First-principles data

r2SCAN meta-GGA run on orthorhombic ordered In0.2Ga0.8P0.4As0.6 (Imm2), biaxially strained by -1.5% in the (001) plane finished: hole conductivity effective mass (directional harmonic mean) = 0.165 mₑ, energy relative to the unstrained structure = 4.124 meV/atom, mean in-plane normal stress in the tension-positive convention = -1.927 GPa
WC run on orthorhombic Hf4CN3 (Cmmm), constrained to the Ti4CN3 lattice finished: density of states N(E) averaged over approximately E_F ± 0.2 eV = 0.224 states/eV per atom
r2SCAN meta-GGA run on tetragonal cadmium tin selenide (Cd4SnSe5) (I4/mmm) finished: density of states N(E) averaged over approximately E_F ± 0.2 eV = 0.121 states/eV per atom
HSE06 hybrid DFT run on tetragonal scandium cobalt antimonide (Sc5Co4Sb) (P4/mmm), spin polarisation off finished: density of states N(E) averaged over approximately E_F ± 0.4 eV = 0.242 states/eV per atom
r2SCAN+D3(BJ) run on rhombohedral Sc2S2Se (R-3m) finished: lowest q = 0 optical phonon frequency ν_opt (minus sign if imaginary) = 85.88 cm⁻¹
DFT (PBEsol) run on trigonal Pb2H3I (P-3m1) (remark: without LO-TO splitting) finished: highest Γ-point phonon frequency = 780 cm⁻¹
DFT-LDA run on rhombohedral B2Al5P7 (R3m), pressure: 4 GPa finished: calculated band gap = 0.86 eV
MVS run on NpRu2Si2 (I4/mmm) finished: density of states N(E) averaged over approximately E_F ± 0.2 eV = 0.877 states/eV per atom, spin polarisation in the vicinity of the Fermi level = 50.32 %, highest spin moment of any atom = 3.335 μ_B [experiment: ordered moment = 1.5 μB (for Np)]